Computed values

Compound	Symmetry	Method	Remark	Heat of formation [eV atom⁻¹]	expt.
InPd$_{5}$	#155	r²SCAN+SOC	-	-0.33	-
Sn7Si	R3m	r²SCAN	-	0.07	-
InLaPdPt	#160	LAK	doubtful: it includes the strain energy of another functional's geometry	-0.93	-
CdGeRb$_{2}$S$_{4}$	#82	SCAN	-	-1.00	-
MgS$_{2}$Te$_{4}$Zn$_{5}$	#156	r²SCAN	-	-0.70	-
Al$_{3}$Mo$_{2}$PtW$_{2}$	#35	PET-OMat-S (machine-learned potential)	-	-0.16	-
niobium oxide diiodide	#5	SevenNet-l3i5+D3(BJ) (machine-learned potential)	-	-1.46	-
Ni$_{5}$Ta	#65	mBEEF	doubtful: it includes the strain energy of another functional's geometry	-0.20	-
Nb2B	R3m	LDA	doubtful: it includes the strain energy of another functional's geometry	-0.24	-
Cu$_{3}$SbSe$_{4}$	#215	PBEsol	-	-0.16	Cu3SbSe4 (I-42m): formation enthalpy -178.6 kJ/mol, or -0.2314 eV/atom (powder, 298 K, EMF)
Ag$_{2}$Ta	#63	vdW-DF-C09	doubtful: it includes the strain energy of another functional's geometry	0.40	-
ordered Sc$_{0.5}$Al$_{0.5}$N	#129	HSE06	-	-1.62	-
CHf$_{3}$N$_{2}$V	#107	r²SCAN+rVV10	-	-1.24	-
AlN$_{6}$Sc$_{4}$Y	#47	AM05	doubtful: it includes the strain energy of another functional's geometry	-1.70	-
Li4OBrI	I4mm, #107	LDA	doubtful: it includes the strain energy of another functional's geometry	-1.81	-
Pb2AlNbO6	I4/m	SevenNet-l3i5 (machine-learned potential)	-	-2.09	-